DFT results

BiAsN2F2 in C2/c / PET-MAD-S 1.6+D3(BJ) (machine-learned potential) / volume 15.2 Å³ per atom
CdZnGa4O8 in F-43m, at 20 GPa / PBEsol / volume 10.0 Å³ per atom
6H-SiC in P63mc, started as P63mc / Tersoff (force field) / volume 9.8 Å³ per atom [experimental value: volume = 10.36 Å³/atom (6-layer polytype, diffraction)]
rutile TaO2 in P42/mnm / r2SCAN / volume 11.7 Å³ per atom [experimental value: TaO2 (I41/a): volume = 11.31 Å³/atom (diffraction)]